DFT results

Within PET-MAD-S 1.6 (machine-learned potential), GaAl2As3 [P3m1] is found to have a volume of 22.9 Å³/atom. Within vdW-DF-cx, Ga2S2Te [Cc] is found to have a volume of 25.0 Å³/atom. Within PET-OMat-S (machine-learned potential), In4NAs3 [Pmm2] is found to have a volume of 25.6 Å³/atom. Within HSE, L12 NbIr3 (under uniaxial strain of +1% in the [111] direction) is found to have a volume of 14.7 Å³/atom. Experiment gives unstrained NbIr3 (Pm-3m) a volume of 14.72 Å³/atom (diffraction). Sn5SSe4 [C2/m] was studied in r²SCAN, where its volume equals 26.7 Å³/atom. Within PET-OMat-S+D3(BJ) (machine-learned potential), InGa3N4 [Pmm2] is found to have a volume of 12.5 Å³/atom. Within HSE, Cu3VS3Se [R3m] (under uniaxial strain of +0.75% in the [11-20] direction) is found to have a volume of 20.9 Å³/atom. SrPd2Al [Pmmn] was studied in N12, where its volume equals 21.4 Å³/atom. CaMn2P2 [P2_1/m] was studied in GGA-PBEsol (remark: doubtful), where its volume equals 15.2 Å³/atom. TiCr2 [Fd-3m] (-1.5% biaxial strain in the (001) plane) was studied in HSEsol, where its volume equals 12.5 Å³/atom. Measurements on unstrained TiCr2 (P63/mmc) find a volume of 14.05 Å³/atom (diffraction). HfZr2PbO8 [I-42m] was studied in SevenNet-l3i5 (machine-learned potential), where its volume equals 12.0 Å³/atom. V [Fd-3m] was studied in r²SCAN, where its volume equals 13.6 Å³/atom. As measured, V (Im-3m) has a volume of 13.73 Å³/atom (diffraction). Within MS0, TaRuNiCu [Pmmm] (-2.4% biaxial strain in the (001) plane) is found to have a volume of 12.6 Å³/atom. Within MACE-MPA-0 (machine-learned potential), PdNiCuGa [I-4m2] is found to have a volume of 13.0 Å³/atom. θ-TaN [P-6m2] (+0.75% biaxial strain in the (10-10) plane) was studied in r²SCAN, where its volume equals 10.9 Å³/atom. When unstrained TaN (P-6m2) is measured, the volume is 10.78 Å³/atom (diffraction). CaMg2CdO4 [Cmmm] ((001) biaxial strain, ε = +3%) was studied in r2SCAN+D3(BJ)-ATM, where its volume equals 12.0 Å³/atom.